{"formula": "monoclinic TiPt₃Se₈", "sg": "#12", "case": "biaxially strained by +1.2% in the (100) plane", "xc": "r²SCAN+D3(BJ)", "mean atomic volume [Å³/atom]": 21.6}
{"formula": "hexagonal GaI₃O₉", "sg": "#173", "experiment": "volume 14.56 Å³/atom (290 K, diffraction)", "xc": "DFT-PBE", "mean atomic volume [Å³/atom]": 15.5}